DFT results

Pb5S4Se (space group Immm, #71) was studied in GGA-PBEsol, where its lattice parameter a equals 4.197 angstrom, its b equals 5.944 angstrom, its lattice parameter c equals 20.99 angstrom, its calculated density equals 7.884 g/cm3, its ⟨dNN⟩ equals 2.949 angstrom and its closest atom–atom distance equals 2.936 angstrom.
Within r²SCAN, chalcopyrite silver aluminum ditelluride is found to have a lattice parameter a of 6.375 angstrom and a lattice parameter c of 12.10 angstrom. Experiment gives it a = 6.309, c = 11.85 Å (chalcopyrite, 298 K).
hexagonal hafnium diboride was studied in GGA-PBE, where its lattice parameter a equals 3.147 angstrom, its lattice parameter c equals 3.494 angstrom, its calculated density equals 11.09 g/cm3, its ⟨dNN⟩ equals 2.051 angstrom and its avg. distance from Hf to its 12 NNs equals 2.521 angstrom. When it is measured, a = 3.142, c = 3.474 Å (C32, Hf-rich) and the density is 11.2 g/cm³ (hexagonal, theoretical density).
Within GGA-PBEsol, Ba2ZrTiO6 (space group Fm-3m, #225) is found to have a lattice parameter a of 8.155 angstrom.
A chromium-for-molybdenum substitution in WMoO6 (space group P4mm, #99) (1 in every 4 substituted) was studied in r²SCAN, where its lattice parameter a equals 5.250 angstrom, its lattice parameter c equals 4.031 angstrom, its mean dopant-site bond length (CN = 5) equals 1.768 angstrom and its volume change per atom equals -1.278 %.
A niobium-for-zirconium substitution in HfZrTiSe6 (space group P3m1, #156) (1 in every 4 substituted) was studied in PBE+D3(BJ), where its lattice parameter a equals 3.620 angstrom, its lattice parameter c equals 17.93 angstrom, its mean dopant-site bond length (CN = 6) equals 2.615 angstrom and its volume change per atom equals -1.492 %.
Within GGA-PBE, N substituting for O (next to 2 Zr) in ZrTiO4 (space group Pmc21) (1 in 16) is found to have a lattice parameter a of 3.901 angstrom, a b of 9.530 angstrom, a lattice parameter c of 6.203 angstrom, a mean dopant-site bond length (CN = 2) of 2.042 angstrom and a volume change per atom of 1.250 %.
A carbon-for-nitrogen substitution in In2NAs (space group P3m1, #156) (1 in every 9 substituted) was studied in GGA-PBEsol, where its lattice parameter a equals 3.841 angstrom, its lattice parameter c equals 6.628 angstrom, its mean dopant-site bond length (CN = 4) equals 2.233 angstrom and its volume change per atom equals -0.239 %.
Within GGA-PBE, a mercury-for-gallium substitution in ScGaO3 (space group R3c, #161) (1 in every 8 substituted) is found to have a lattice parameter a of 5.279 angstrom, a lattice parameter c of 14.23 angstrom, a mean dopant-site bond length (CN = 6) of 2.338 angstrom and a volume change per atom of 3.848 %.
Pt2STe (space group R3m) was studied in PBE+D3(BJ), where its lattice parameter a equals 3.757 angstrom, its lattice parameter c equals 19.20 angstrom, its calculated density equals 11.68 g/cm3, its ⟨dNN⟩ equals 2.467 angstrom and its mean interlayer distance equals 6.399 angstrom.
La5Sb3 (space group P63/mcm) was studied in r²SCAN, where its lattice parameter a equals 9.581 angstrom and its lattice parameter c equals 6.685 angstrom. In experiments on it, a = 9.42, c = 6.62 Å (D8_8).
Within GGA-PBE, a (100) thin film of Cu2Sb (dicopper antimonide) (thickness: approx. 8 Å) is found to have a lattice parameter a of 4.035 angstrom, a b of 6.149 angstrom, a ⟨dNN⟩ of 2.558 angstrom and an out-of-plane distance between the outermost atoms of 6.226 angstrom.
In2BAs3 (space group P3m1, #156) (+3% biaxial strain in the (0001) plane, indexed on the ordered cell) was studied in GGA-PBE, where its lattice parameter a equals 4.190 angstrom and its lattice parameter c equals 10.02 angstrom.
LaAlH6 (space group R-3m, #166) was studied in GGA-PBEsol, where its lattice parameter a equals 6.427 angstrom and its lattice parameter c equals 6.246 angstrom. When it is measured, a = 6.527, c = 6.321 Å (powder, diffraction refinement).
Ge3Si (space group Cm, #8) was studied in GGA-PBEsol, where its lattice parameter a equals 13.17 angstrom, its b equals 3.978 angstrom and its lattice parameter c equals 11.23 angstrom.
A magnesium-for-silver substitution in LiAgCl2 (space group R3m, #160) (14.3% Mg substitution) was studied in GGA-PBEsol, where its lattice parameter a equals 3.966 angstrom, its lattice parameter c equals 19.90 angstrom, its mean dopant-site bond length (CN = 4) equals 2.360 angstrom and its volume change per atom equals -0.491 %.
Within GGA-PBE, O substituting for Br in Li4Br3Cl (space group Pm-3m) (1 in 12) is found to have a lattice parameter a of 5.348 angstrom, a mean dopant-site bond length (CN = 6) of 1.973 angstrom and a volume change per atom of -4.274 %.
Within r²SCAN, I substituting for S in Hg4STe3 (space group I-42m) (1 in 4) is found to have a lattice parameter a of 6.504 angstrom, a lattice parameter c of 12.96 angstrom, a mean dopant-site bond length (CN = 4) of 3.167 angstrom and a volume change per atom of 3.769 %.
GaAlAsSb (space group R3m) was studied in GGA-PBE, where its lattice parameter a equals 4.246 angstrom and its lattice parameter c equals 20.77 angstrom.
CaMg2Sb2 (space group P-3m1, #164) was studied in GGA-PBEsol, where its lattice parameter a equals 4.642 angstrom and its lattice parameter c equals 7.463 angstrom. Measurements on it find a = 4.649, c = 7.561 Å (polycrystal, powder X-ray diffraction).
CuCr2Se4 (space group I41/amd, #141) was studied in GGA-PBE, where its lattice parameter a equals 7.359 angstrom and its lattice parameter c equals 10.40 angstrom.
A zirconium-for-vanadium substitution (next to 6 Si, 4 Ta and 2 V) in V2TaMoSi4 (space group Pmm2, #25) (12.5% Zr substitution) was studied in GGA-PBEsol, where its lattice parameter a equals 2.977 angstrom, its b equals 7.824 angstrom, its lattice parameter c equals 4.909 angstrom, its mean dopant-site bond length (CN = 12) equals 2.835 angstrom and its volume change per atom equals 2.400 %.
A gallium-for-aluminum substitution in Ti2AlN (space group P63/mmc, #194) (12.5% Ga substitution) was studied in r²SCAN, where its lattice parameter a equals 2.981 angstrom, its lattice parameter c equals 13.60 angstrom, its mean dopant-site bond length (CN = 12) equals 2.895 angstrom and its volume change per atom equals -0.138 %.
Within GGA-PBEsol, a nitrogen-for-carbon substitution in Nb2C (niobium hemicarbide) (space group P-3m1, #164) (11.1% N substitution) is found to have a lattice parameter a of 3.107 angstrom, a lattice parameter c of 4.935 angstrom, a mean dopant-site bond length (CN = 6) of 2.170 angstrom and a volume change per atom of -0.293 %.
Within GGA-PBEsol, Y2ScInN4 (space group R-3m, #166) is found to have a lattice parameter a of 3.354 angstrom and a lattice parameter c of 32.17 angstrom.
Within GGA-PBE, Al3PAs2 (space group C222) is found to have a lattice parameter a of 5.659 angstrom, a b of 16.97 angstrom and a lattice parameter c of 5.660 angstrom.
Within GGA-PBE, CoAl6 (space group C2/m, #12) is found to have a lattice parameter a of 11.96 angstrom, a b of 2.788 angstrom, a lattice parameter c of 6.661 angstrom, a calculated density of 3.472 g/cm3, a ⟨dNN⟩ of 2.615 angstrom and a lattice angle β of the conventional cell of 108.0 degrees.
Within GGA-PBE, GeTe (germanium(II) telluride) (space group Pnma, #62) is found to have a lattice parameter a of 12.12 angstrom, a b of 4.230 angstrom, a lattice parameter c of 4.308 angstrom, a calculated density of 6.024 g/cm3, a ⟨dNN⟩ of 2.879 angstrom and a closest atom–atom distance of 2.879 angstrom. Experiment gives GeTe (rhombohedral, low-temperature, R3m) a density of 6.2 g/cm³ (experimental density).
A manganese-for-aluminum substitution in Al2CoCu (space group P4/mmm, #123) (6.25% Mn substitution) was studied in GGA-PBEsol, where its lattice parameter a equals 2.847 angstrom, its lattice parameter c equals 5.931 angstrom, its mean dopant-site bond length (CN = 14) equals 2.657 angstrom and its volume change per atom equals 0.105 %.
Within r²SCAN, a germanium-for-gallium substitution (site 3 of 4) in Ga4Al3Sb7 (space group Cm, #8) (1 in every 12 substituted) is found to have a lattice parameter a of 7.571 angstrom, a b of 4.373 angstrom, a lattice parameter c of 24.92 angstrom, a mean dopant-site bond length (CN = 4) of 2.711 angstrom and a volume change per atom of 0.776 %.
A silicon-for-aluminum substitution in AgAl (space group P-6m2, #187) (doped with 12.5% silicon and biaxially strained by -0.8% in the (0001) plane) was studied in LDA, where its lattice parameter a equals 2.874 angstrom, its lattice parameter c equals 4.355 angstrom, its mean dopant-site bond length (CN = 12) equals 2.813 angstrom and its volume change per atom equals -0.177 %.
F substituting for O (4-fold site) in BaPbZr2O6 (space group Pmm2) (16.7% F) was studied in GGA-PBE, where its lattice parameter a equals 4.188 angstrom, its b equals 8.424 angstrom, its lattice parameter c equals 4.335 angstrom, its mean dopant-site bond length (CN = 2) equals 2.196 angstrom and its volume change per atom equals 0.871 %.